DFT results

Formula; Symmetry; Case; experimental value; Theory; Remark; Result
BiSbSeTe2; R3m; sheet, 3 layers; -; PBE+D3(BJ); doubtful; VBM depth below vacuum 4.9 eV
CGe7; No. 156; (11-20) face, 3.8 Å slab; -; PBEsol; -; calculated lowest direct band-gap energy E_dir 0.465 eV
CuZnO2; P3m1; (11-20) surface, 6.4 Å film; -; MACE-MPA-0 (machine-learned potential); -; E_surf 0.7 J/m2
GeN2OSi; No. 8; chlorine at the oxygen position (next to 2 Ge), 1 out of 6; -; WC; doubtful: it includes the strain energy of another functional's geometry; substitutional energy 3.9 eV
AlCNb2 MAX phase; No. 194; (10-10) face, 13.5 Å slab; -; PBE; -; density of electronic states g(E) within roughly 0.2 eV on either side of the Fermi level 0.552 states/eV per atom
W2MoSi6; I4/mmm; (110) surface, 9.1 Å film; -; r2SCAN; -; WF 4.3 eV
PbSc2; No. 194; (10-10) face, 4.4 Å slab; -; PBE; -; WF 3.7 eV
CRe2SiY; No. 63; -; -; MS2; doubtful: it includes the strain energy of another functional's geometry; ΔE_f -0.4 eV per atom
AgCuTi2; No. 99; -; -; PBE; -; calculated bandgap 0.0 eV
zinc blende Sn0.5Ge0.5; -; (110) face, H-terminated 8.6 Å slab; -; PBE; -; calculated bandgap 0.6 eV
Pb4S3Se; R-3m; (11-20) surface, 4.2 Å film; -; PBE; -; VBM depth below vacuum 4.8 eV
Cd; I4/mmm; (100) surface, 13.4 Å film; Cd (hexagonal close-packed, P63/mmc): work function = 4.07 eV (photoelectric); PBEsol; -; WF 4.0 eV
AgBP2S6; No. 5; 2D form, 3L; -; HSE06@PBE; -; VBM depth below vacuum 6.4 eV
D022 TiAl3; I4/mmm; neutral H interstitial, 36-atom cell; -; r2SCAN; -; density of electronic states g(E) within roughly 0.4 eV on either side of the Fermi level 0.370 states/eV per atom
CdO3Sn; No. 12; (100) face, 17.4 Å slab; -; r2SCAN; doubtful: it includes the strain energy of another functional's geometry; E_surf 0.9 J/m2
C3Nb2Ta; No. 71; (001) face, 9.5 Å slab; -; PBE; -; density of electronic states g(E) within roughly 0.2 eV on either side of the Fermi level 0.397 states/eV per atom
CrSb2Ti; -; (10-10) surface slab, slab thickness of about 14 Å; -; r2SCAN; doubtful; WF 4.9 eV
NiSi; -; (001) film, about 9 Å thick, with Ir for the outermost Ni; -; PBE; -; density of electronic states g(E) within roughly 0.2 eV on either side of the Fermi level 0.415 states/eV per atom
TiGeO4; Cmmm; -; -; PBEsol; -; "a-axis length 6.405 Å; lattice parameter b 6.431 Å; c 2.893 Å"
HfZrTi2O8; Pm; neutral O vacancy (site 8 of 8), 24-atom cell; -; PBEsol; -; "average displacement of first-nearest-neighbor atoms away from the defect site 0.030 Å; displacement d_max of the most displaced host atom 0.192 Å"
ordered Sn0.5Ge0.5Se2; No. 10; -; -; r2SCAN+D3(BJ); -; "a-axis length 6.163 Å; lattice parameter b 3.711 Å; c 6.446 Å; ρ_calc 5.714 g cm⁻³; avg. NN distance r_NN 2.602 Å; β (conventional cell) 90.11 deg"
C4Si3V; No. 156; nitrogen at the carbon position (site 3 of 4), 1 out of 16; -; PBEsol; -; "density of electronic states g(E) within roughly 0.4 eV on either side of the Fermi level 0.330 states/eV per atom; spin polarisation of the electronic states near the Fermi level 15.55 %; net spin magnetisation per cell 2.29 Bohr magnetons; largest local spin magnetic moment μ_spin 0.598 Bohr magnetons"
ordered Zr0.5Ti0.5O2; No. 26; phosphorus at the oxygen position (next to 1 Ti and 2 Zr), 1 out of 16; undoped Zr0.5Ti0.5O2 (alloy, Pbcn): band gap = 3.65 eV (diffuse reflectance at room temperature); HSEsol; doubtful; calculated largest eigenvalue gap in the neighborhood of the Fermi level 1.683 eV
B2FeNi3; No. 42; (110) face, 3.6 Å slab; -; PBEsol; not the ground state; "density of electronic states g(E) within roughly 0.2 eV on either side of the Fermi level 0.858 states/eV per atom; spin polarisation of the electronic states near the Fermi level -46.77 %; largest local spin magnetic moment μ_spin 2.457 Bohr magnetons"
Lu2NbO8Ta; No. 3; neutral tantalum-on-lutetium antisite defect (site 1 of 2), simulation box of 24 atoms; -; revPBE; -; "net spin magnetisation per cell 1.999 Bohr magnetons; largest local spin magnetic moment μ_spin 0.497 Bohr magnetons"
LaP12Ru4; No. 204; manganese at the ruthenium position, 1 out of 8; -; r2SCAN+rVV10; -; "density of electronic states g(E) within roughly 0.4 eV on either side of the Fermi level 0.138 states/eV per atom; spin polarisation of the electronic states near the Fermi level -25.26 %; net spin magnetisation per cell 2.313 Bohr magnetons; largest local spin magnetic moment μ_spin 2.394 Bohr magnetons"
ordered Si0.5Sn0.5; No. 156; aluminum at the silicon position (site 2 of 3), doped with 8.33% aluminum; -; RPBE; -; "calculated largest eigenvalue gap in the neighborhood of the Fermi level 0.319 eV; calculated E_gap (HOMO-LUMO) 0.000 eV"
FeB-type SiTi; -; (001) face, 5.0 Å slab; -; LDA; -; WF 4.3 eV
SSb6Se4Te4; No. 8; 2D form, 2L; -; LDA; -; harmonic mean of the directional hole effective masses 0.450 m_e
GeN4Si2; No. 11; selenium at the nitrogen position (site 3 of 4), 1 out of 16; -; SevenNet-l3i5 (machine-learned potential); -; substitutional energy 3.6 eV
C5Hf2Ta3; No. 12; neutral missing hafnium atom, 30-atom cell, chemical potentials of the pure elements; -; PBEsol; -; formation energy E_f 6.4 eV
C2SiTi; No. 156; (11-20) face, 6.5 Å slab; -; PBE; -; VBM depth below vacuum 4.1 eV